Computed values

BeGeN2(100) in Pna2_1 | DFT (r2SCAN) | surface energy 2.19 J m⁻²
BeSi5As2 in P-4m2 | DFT (r2SCAN) | theoretical bandgap energy 0.83 eV
Zr2NbTe3 in P-62m | r²SCAN+rVV10 | formation enthalpy -0.77 eV per atom
ZnMg3O4 in Pmma | HSE06 with spin-orbit coupling where it matters, at 300 K | electron density-of-states effective mass (HSE06) 0.34 m0
TiHfCa2O6 in P2_1/c | DFT (r2SCAN) | theoretical bandgap energy 2.71 eV
CrNaP in P4/nmm | r²SCAN+rVV10 | site magnetic moment (max.) 2.71 μ_B | net magnetization 0.00 T | magnitude of the spin polarisation P at the Fermi energy 0.00 % | FM stabilisation energy against the most favourable competing order -85 meV per magnetic atom
NaCa14Ru(O2)16 in C2/m | DFT (r2SCAN) | formation enthalpy -1.92 eV per atom
β-HgS | DFT (r2SCAN) | formation enthalpy -0.21 eV per atom [experimental value: formation enthalpy = -53.6 kJ/mol (metacinnabar, 298.15 K)]
full-Heusler TiFe2Ge, compare: mixture | DFT (LDA) | band gap calculated within the local density approximation 0.06 eV
TiZn2O4 in R-3 | DFT (r2SCAN) | ε_elec from r2SCAN 3.55
TaAgF8 in Cmmm | r²SCAN+rVV10 | volume per atom 13.0 Å³ per atom
BeIr3Si2 in P-3m1 | DFT (r2SCAN) | volume per atom 12.4 Å³ per atom
MnMo2Ti2 in R-3m, compare: elements | DFT (PBEsol) | PBEsol equilibrium volume 14.35 Å³ per atom | PBEsol formation energy -0.172 eV per atom | PBEsol max. site moment 0.00 μ_B
Au7Y2Cs in R-3m | DFT (r2SCAN) | formation enthalpy -0.43 eV per atom
Hf2GaAl in C2/m, (11-2) surface | DFT (r2SCAN) | work function 4.64 eV
Na2S·5H2O in Cmcm | r²SCAN+rVV10 | self-trapping energy EST of a hole 0.65 eV | depth of the in-gap state of the self-trapped hole 1.59 eV
NaY7C4 in P-6m2, (0001) surface | DFT (r2SCAN) | surface energy 0.36 J m⁻²
MoZr17O18 in P-62m | DFT (r2SCAN) | formation enthalpy -2.79 eV per atom
ZrSi2-type LuGe2(021) | DFT (r2SCAN) | work function 4.50 eV
IrSi3As3 in Cm, H in an interstitial position | the study of a defect (r²SCAN, against HSE06's band edges) | formation energy of the defect with the Fermi level at mid-gap, under growth conditions that favour it 1.61 eV
TiV4Ge3 in I4/mcm | DFT (r2SCAN) | ρ 6.72 g/cm^3 | signed distance to the hull of all other phases (positive above) 71 meV/atom | cohesive energy Ec 4.81 eV per atom | density of states at the Fermi energy 0.65 per eV per atom
CuHf in P4/nmm | derived from PBEsol, and from the RPA on the lowest face (on RPBE's orbitals, with PBEsol's relaxation) | Gb/γs with b the interatomic spacing and γs from the RPA 8.0
Zr5Si3O in P6_3/mcm, face: (0 0 1) | DFT (r2SCAN) | {0001} Wulff area fraction 3 %
CdCu2SiS4 in C2/m | hybrid DFT (HSE06) | theoretical bandgap energy 2.16 eV [experimental value: CdCu2SiS4 (Pmn21): band gap = 2.52 eV (powder, UV/Vis/NIR diffuse reflectance)]